DFT results

HfTiSi2 [Cmmm] by DFT-PBEsol → mean density of states in a window of roughly ±0.2 eV centred on E<sub>F</sub> 0.532 states/eV per atom
Zn4V2O9 [P-3c1] by PBE+U → average volume per atom 10.6 A^3/atom; vs expt.: Zn4V2O9 (P21): volume = 12.17 Å³/atom (diffraction)
monoclinic ordered WSe<sub>0.25</sub>S<sub>1.75</sub> [Cm, No. 8], (100) biaxial strain, ε = -3% by PBE0@PBE → calculated E<sub>g</sub> 2.24 eV
monoclinic Mn<sub>5</sub>SbO<sub>12</sub> [C2/m, No. 12], (001) biaxial strain, ε = +3.6% by PBE+D3(BJ) → maximum first-shell O–neighbour separation r<sub>max</sub> 2.070 Å, relative change in the (001) interplanar spacing -3.288 %